First-principles data

Compound & Space group & Case & Theory & Remark & Result & lab value \\
\hline
lead zirconate (PbZrO3) & P4mm & +1% biaxial strain in the (001) plane & PET-MAD-S 1.6 (machine-learned potential) & - & volume per atom 14.7 A^3/atom & unstrained PbZrO3 (Pbam): volume 14.27 Å³/atom (100 K, diffraction) \\
AuCuSn2 & P3m1 & -3.6% biaxial strain in the (0001) plane & optB88-vdW & doubtful & strain energy per atom 23.96 meV/atom & - \\